DFT results

HSE06 gives Ge-site As (As_Ge) in CaPtGeSi2 (space group I4mm, tetragonal) (sublattice concentration 1/9) a ΔE_sub of -0.22 eV. r2SCAN gives a 2D sheet of GaSF (space group Pnnm, orthorhombic) (4-layer) a hole effective mass (harmonic mean over directions) of 6.068 m_e. HSE06 predicts that Mo2P3 (space group Amm2, orthorhombic) has a near-Fermi-level density of states (DOS, window half-width ≈ 0.4 eV) of 0.162 states/eV per atom. r2SCAN predicts that Ca3Ni2O6 (space group I4/mmm, tetragonal) has a near-Fermi-level density of states (DOS, window half-width ≈ 0.4 eV) of 0.284 states/eV per atom, a spin polarization near the Fermi level of 49.04 % and a max. atomic spin moment m_s of 0.825 μB. r2SCAN gives Ti2Ga(001) (space group Cmcm, orthorhombic) (4.5 Å thick film) an average nearest-neighbor distance ⟨d_NN⟩ of 2.687 Å, a film thickness t from the outermost nuclear positions of 2.305 Å and a separation of the closest pair of atoms of 2.655 Å. GLLB-SC gives MgZnCdSe2Te (space group Cmc21) a hole effective mass (harmonic mean over directions) of 0.365 m_e. BEEF-vdW predicts that a neutral vacancy on the La sublattice (V_La) (next to 1 Ni and 6 Pt) in La4Pt3Ni (space group Pmm2, orthorhombic) (32-site supercell) has a near-Fermi-level density of states (DOS, window half-width ≈ 0.4 eV) of 0.733 states/eV per atom. r2SCAN gives Nb-site vanadium in NbAu (space group Cmme, orthorhombic) (sublattice concentration 1/16) a ΔE_sub of 0.37 eV. HSE06 predicts that Ca2Zn11CuGe4 (space group I4/mmm, tetragonal) has a calculated band gap of 0.00 eV. r²SCAN+D3(BJ)-ATM gives Zr4Ta2C5(010) (space group C2/m, monoclinic) (9.7 Å thick film) a near-Fermi-level density of states (DOS, window half-width ≈ 0.2 eV) of 0.569 states/eV per atom. PET-OMat-S (machine-learned potential) predicts that Hf2Co2Zn(010) (space group Immm, orthorhombic) (10.3 Å thick film) has a surface energy σ of 2.01 J/m2. r2SCAN gives β-Ni2P2O7 (remark: not the ground state) a net magnetic moment μ of 0.36 Bohr magnetons per atom. TASK predicts that AlVO3 (space group C2/m) has a max. atomic spin moment m_s of 2.021 μB. PBEsol predicts that Y-site Pt (Pt_Y) in YB6 (space group Pm-3m, cubic) (sublattice concentration 1/4) has a near-Fermi-level density of states (DOS, window half-width ≈ 0.4 eV) of 0.111 states/eV per atom. HISS gives N-site C (C_N) in CaSnN2 (space group I-42d, tetragonal) (sublattice concentration 1/16) a calculated largest energy gap near the Fermi level of 2.446 eV, a calculated E_gap (HOMO-LUMO) of 2.446 eV, a total spin magnetic moment of the cell of 1 μB and a max. atomic spin moment m_s of 0.576 μB. When undoped CaSnN2 (R-3m) is measured, the band gap is 2.3 eV (UV-vis diffuse reflectance). MS2 gives a neutral vacancy on the Si sublattice (V_Si) (site 1 of 2) in Mg2Si (space group P-62m, hexagonal) (Mg-rich environment, 54 atoms per supercell) (remark: doubtful: it includes the strain energy of another functional's geometry) a formation enthalpy of 1.16 eV. r²SCAN-L gives W-site Mn (Mn_W) in wolframite-type MgWO4 (space group P2/c, monoclinic) (sublattice concentration 1/4) (remark: doubtful: it includes the strain energy of another functional's geometry) a ΔE_sub of 4.89 eV. HSE06 predicts that a slab cut parallel to the (11-20) plane of Sr2AsI (~9 Å thick, indexed on the ordered crystal's axes, outermost As replaced by N) has a calculated band gap of 1.59 eV. optB86b-vdW gives Ir3Ga2Al(101) (space group P4/mmm, tetragonal) (8.6 Å thick film) (remark: doubtful: it includes the strain energy of another functional's geometry) a surface energy σ of 2.35 J/m2. PET-OMat-S (machine-learned potential) predicts that Zn-site Cd (Cd_Zn) (site 1 of 3) in Hg2Zn3Se5 (space group Cm, monoclinic) (sublattice concentration 1/9) has a ΔE_sub of 0.10 eV. r²SCAN+rVV10 gives Fe4Co (space group Fmmm, orthorhombic) a near-Fermi-level density of states (DOS, window half-width ≈ 0.2 eV) of 0.485 states/eV per atom, a spin polarization near the Fermi level of -47.58 % and a max. atomic spin moment m_s of 2.793 μB. r²SCAN+rVV10 predicts that Co-site Fe (Fe_Co) in CaCo2In9 (space group P6/mmm, hexagonal) (sublattice concentration 1/6) has a near-Fermi-level density of states (DOS, window half-width ≈ 0.4 eV) of 0.313 states/eV per atom. MS0 predicts that Ta3Cr(110) (space group P4/mmm, tetragonal) (8.9 Å thick film) (remark: doubtful: it includes the strain energy of another functional's geometry) has a surface energy σ of 2.64 J/m2. rVV10 predicts that a 2D sheet of ZrSnSe4 (space group Cmc2_1, orthorhombic) (3-layer) has a conduction-band effective mass of 0.45 m_e.